Calculated properties

At the r2SCAN meta-GGA level, an Y$_{\mathrm{Ca}}$ center in CaZnIn$_{5}$ (space group P4/mmm) (1 of 4 replaced) shows a unit-cell edge length a of 4.796 angstrom, a unit cell dimension c of 7.519 angstrom, an average distance from the impurity site to the 14 nearest atoms of 3.377 angstrom and a ΔV$_{atom}$/V$_{atom}$ of -0.757 %. At the r2SCAN meta-GGA level, BaCuS$_{2}$ (space group P4/mmm) shows a unit-cell edge length a of 4.719 angstrom, a unit cell dimension c of 4.353 angstrom, a D$_{calc}$ of 4.540 g/cm³, a mean NN distance of 2.572 angstrom and a mean interatomic distance between sulfur and its 2 nearest neighbouring atoms of 2.359 angstrom. At the r2SCAN meta-GGA level, C15 NbCo2 (space group Fd-3m) shows a unit-cell edge length a of 6.670 angstrom. Experiment gives it a = 6.75 Å (MgCu2 type (C15)). According to r2SCAN meta-GGA, KLi$_{6}$TaO$_{6}$ (space group R$\bar{3}$m) has a unit-cell edge length a of 8.191 angstrom and a unit cell dimension c of 7.188 angstrom. Experimentally, it has a = 8.226, c = 7.212 Å (experiment).